Computed values

HfGeSi2O8 (P1) by MACE-MPA-0 (machine-learned potential) -> average volume per atom 10.2 Å^3/atom
BaSrHf2O6 (R3m) by revTPSS (remark: doubtful) -> average volume per atom 14.2 Å^3/atom
PdNb2S6 (C2/m) by DFT-LDA -> average volume per atom 18.1 Å^3/atom
Hg2SSe (P3m1) by DFT (PBEsol) -> average volume per atom 27.2 Å^3/atom
gudmundite (FeSbS) by DFT (PBEsol) -> average volume per atom 16.0 Å^3/atom [experiment: volume 16.63 Å³/atom (diffraction)]
scandium aluminum nitride (ScAlN2) (P4/mmm), under biaxial strain of -0.8% in the (110) plane by r2SCAN meta-GGA -> average volume per atom 9.9 Å^3/atom
sodium tantalum niobium oxide (Na3TaNb2O9) (P-3m1), under biaxial strain of +3% in the (0001) plane by DFT (PBE) -> average volume per atom 13.0 Å^3/atom
CoCu intermetallic (P-6m2) by DFT (PBE) -> average volume per atom 11.5 Å^3/atom
strontium bismuth tantalum oxide (Sr2BiTaO6) (P4/mmm) by DFT (PBE) -> average volume per atom 15.7 Å^3/atom
vanadium tin oxide (VSnO4) (Cmmm) by DFT (PBEsol) -> average volume per atom 11.0 Å^3/atom
lead cadmium sulfide (PbCdS2) (P3m1) by DFT-LDA -> average volume per atom 28.6 Å^3/atom
TaGeSi (P3212), under biaxial strain of +1% in the (11-20) plane by DFT (PBEsol) -> average volume per atom 15.3 Å^3/atom
SiO2 (P6222), -1.5% biaxial strain in the (10-10) plane by DFT (PBE) -> average volume per atom 13.8 Å^3/atom [experiment: unstrained SiO2 (P6222): volume 13.23 Å³/atom (diffraction)]
silver antimonide (Ag3Sb) (Pmmn), under biaxial strain of +1% in the (010) plane by DFT (PBE) -> average volume per atom 20.1 Å^3/atom [experiment: unstrained Ag3Sb (Pmmn): volume 19.03 Å³/atom (diffraction)]
lithium copper oxide (LiCuO) (I4/mmm) by MACE-MPA-0+D3(BJ) (machine-learned potential) -> average volume per atom 11.3 Å^3/atom [experiment: volume 11.50 Å³/atom (diffraction)]
ZrSi2N4 (R3m) by PET-OMat-S (machine-learned potential) -> average volume per atom 10.7 Å^3/atom
Ge2N2O (Cmc21), under biaxial strain of +0.5% in the (001) plane by PET-OMat-S (machine-learned potential) -> average volume per atom 14.4 Å^3/atom [experiment: unstrained Ge2N2O (Cmc21): volume 13.68 Å³/atom (diffraction)]
FeRu intermetallic (P4/mmm), +0.5% [100] uniaxial strain by PBE+D2 (remark: doubtful) -> average volume per atom 11.7 Å^3/atom
L12 Pt3In (Pm-3m) by DFT (PBE) -> average volume per atom 16.6 Å^3/atom [experiment: volume 15.86 Å³/atom (diffraction)]
Sn2Si4C3Ge3 (Cm), under biaxial strain of +1.2% in the (010) plane by r2SCAN meta-GGA -> average volume per atom 17.4 Å^3/atom
SnGe2Si7 (R3m), +0.75% biaxial strain in the (0001) plane by DFT (PBE) -> average volume per atom 22.7 Å^3/atom
cadmium zinc oxide (Cd4ZnO5) (I4/m) by revPBE -> average volume per atom 13.3 Å^3/atom
Ga2Al3As5 (R3m) by DFT (PBEsol) -> average volume per atom 22.8 Å^3/atom
LaBi (Fm-3m) by revPBE -> average volume per atom 37.9 Å^3/atom
InGaAl2P4 (P-4m2) by DFT-LDA -> average volume per atom 21.1 Å^3/atom
platinum palladium silicide (PtPdSi2) (Pmn21), -4.5% [100] uniaxial strain by r2SCAN meta-GGA -> average volume per atom 14.8 Å^3/atom
MgZnO2 (Cm) by SevenNet-l3i5 (machine-learned potential) -> average volume per atom 12.3 Å^3/atom
SnSi2Ge3 (Imm2), under biaxial strain of +1.2% in the (001) plane by DFT (PBE) -> average volume per atom 24.8 Å^3/atom
tin germanide (SnGe3) (P-3m1) by DFT (PBE) -> average volume per atom 27.1 Å^3/atom
strontium calcium ruthenium oxide (SrCaRu2O6) (I-42m) by MACE-MPA-0 (machine-learned potential) -> average volume per atom 12.2 Å^3/atom
GeSn2SiO8 (C2/m) by DFT (PBE) -> average volume per atom 10.7 Å^3/atom
silver cerium yttrium selenide (Ag2CeYSe4) (C2/m) by DFT (PBEsol) -> average volume per atom 23.4 Å^3/atom